tetragonal Sc₂HfIn [P4/mmm, tetragonal] / hybrid DFT (HSE06) / density of states within about 0.4 eV of the Fermi level: 0.741 states/eV per atom
rhombohedral ordered Hg₀.₅Cd₀.₅S₀.₅Te₀.₅ [R3m, rhombohedral] / hybrid DFT (HSE06) / theoretical band gap: 0.00 eV
tetragonal MoCoRhGa [P4/nmm, tetragonal], 1 + 1 superlattice / mBEEF / net moment: 0.27 μB/atom
orthorhombic YSeS [Pmmn, orthorhombic], 2 + 2 superlattice / hybrid DFT (HSE06) / median energy of the optical transitions: 6.274 eV
monoclinic Ag₂SnAsP [P2/m, monoclinic], 1 + 1 superlattice / hybrid DFT (HSE06) / theoretical band gap: 0.00 eV
monoclinic ordered TaMo₀.₅W₀.₅N [P2₁/m, monoclinic], 2 + 2 superlattice / MS2 (remark: doubtful: it includes the strain energy of another functional's geometry) / energy of formation: -0.78 eV/atom
tetragonal Fe₂CoPt [I4/mmm, tetragonal] / EAM (force field) / volume: 11.9 Å³/atom
RhSi [Pnma] / DFT-LDA / theoretical band gap: 0.00 eV
tetragonal Zn₂VS₄ [I4̄, tetragonal] / DFT (r2SCAN) / volume: 21.0 Å³/atom
orthorhombic ZrNbFe [Pmmn, orthorhombic], 2 + 2 superlattice / PBEsol+DMFT / largest lasting moment of a d shell in the paramagnet: 0.656 μB / largest instantaneous moment of a d shell: 1.835 μB / mass enhancement of the quasiparticles: 1.666
rhombohedral V₃Cr₃Sn₂ [R3̄, rhombohedral], 2 + 2 superlattice / SevenNet-0 (machine-learned potential) / shear modulus (Hill average): 35.89 GPa / Young's modulus (Hill average): 100.4 GPa / Poisson's ratio (Hill average): 0.399 / longitudinal speed of sound in a polycrystal: 5.197 km/s / transverse speed of sound in a polycrystal: 2.129 km/s / elastic Debye temperature: 295.4 K
NiTe, sheet, two layers, parallel, Te over Ni / r2SCAN+D3(BJ) / lattice constant a: 3.791 Å / mean distance to the nearest neighbour: 2.466 Å / height between the outermost atoms: 10.17 Å / spacing of the two layers' centres: 6.629 Å
tetragonal PtSiGe [P4/nmm, tetragonal], 1 + 1 superlattice / DFT (PBEsol) / theoretical band gap: 0.00 eV
L10 NiPt [P4/mmm, tetragonal] / DFT (PBEsol) / density of states within about 0.4 eV of the Fermi level: 1.518 states/eV per atom / spin polarisation near the Fermi level: -32.71 % / largest spin moment on one atom: 0.683 μB; vs experiment: Ni0.5Pt0.5 (alloy, Fm-3m): ordered moment 0.28 μB (for Ni, magnetic diffuse neutron scattering)
ScHfN2 [P4/mmm] / AM05 (remark: doubtful: it includes the strain energy of another functional's geometry) / energy of formation: -1.99 eV/atom
germanium phosphide, 2D sheet, two layers, parallel, P over Ge / HISS / ionization energy: 5.94 eV
orthorhombic CrHfTaC₃ [Imm2, orthorhombic] / DFT (PBEsol) / volume: 10.7 Å³/atom
trigonal ordered Cs₀.₅Rb₀.₅BrCl₂ [P3̄m1, trigonal], 3 + 3 superlattice / DD-RSH-CAM / theoretical band gap: 5.43 eV
rhombohedral mercury(II) cyanamide [R3̄m, rhombohedral] / DFT-LDA / hole mass (harmonic mean over directions): 0.639 m_e
tetragonal CeZrS₄ [P4/mmm, tetragonal], 1 + 1 superlattice / MS-PBEl / volume: 22.1 Å³/atom
tetragonal U₂BiSbTe₂ [P4̄m2, tetragonal], 1 + 1 superlattice / WC / net moment: 0.87 μB/atom
tetragonal ZrTaV₂GeSi [P4mm, tetragonal], 1 + 1 superlattice / SevenNet-0 (machine-learned potential) / shear modulus (Hill average): 42.22 GPa / Young's modulus (Hill average): 117.3 GPa / elastic constant C11: 183.5 GPa / elastic constant C12: 163.9 GPa / elastic constant C13: 157.8 GPa / elastic constant C33: 296.1 GPa
Hf2TaWSi2 [Pmn21], 2 + 2 superlattice / DFT (PBEsol) / volume: 16.7 Å³/atom
monoclinic Zr₃Pt₂Ni [P2₁/m, monoclinic] / r2SCAN+rVV10 / volume: 18.2 Å³/atom
monoclinic Ni₆CuAu [P2/c, monoclinic], 2 + 2 superlattice / DFT-LDA (remark: doubtful: differences from other cells or methods may come from unequal k-meshes, smearings or other settings) / net moment: 0.38 μB/atom
tetragonal TiCrMn [I4mm, tetragonal] / DFT (PBEsol) / theoretical band gap: 0.00 eV
tetragonal MnPdAl₂ [P4/mmm, tetragonal] / MACE-MPA-0 (machine-learned potential) (remark: doubtful: it relaxed to a cell whose proportions differ from the given one's by over 8%) / elastic constant C44: 95.54 GPa / Poisson's ratio (Hill average): 0.292 / longitudinal speed of sound in a polycrystal: 5.286 km/s / transverse speed of sound in a polycrystal: 2.866 km/s / elastic Debye temperature: 399.8 K
tetragonal Zr₄NiCo [I422, tetragonal] / PBEsol+DMFT / largest lasting moment of a d shell in the paramagnet: 0.157 μB / largest instantaneous moment of a d shell: 1.437 μB / mass enhancement of the quasiparticles: 1.088
Zr8NiPtGa2 [P422] / DFT (PBEsol) / density of states within about 0.4 eV of the Fermi level: 1.209 states/eV per atom
orthorhombic ordered Hf₀.₅Zr₀.₅Ni₂Si₂ [Cmme, orthorhombic], 2 + 2 superlattice / MACE-MPA-0 (machine-learned potential) / shear modulus (Hill average): 79.50 GPa / Young's modulus (Hill average): 204.6 GPa / Poisson's ratio (Hill average): 0.286 / longitudinal speed of sound in a polycrystal: 5.961 km/s / transverse speed of sound in a polycrystal: 3.261 km/s / elastic Debye temperature: 452.4 K
VS2 [P-3m1] / rev-vdW-DF2 / volume: 16.7 Å³/atom
TiPdSi [Pnma] / PET-OMat-S (machine-learned potential) / volume: 14.9 Å³/atom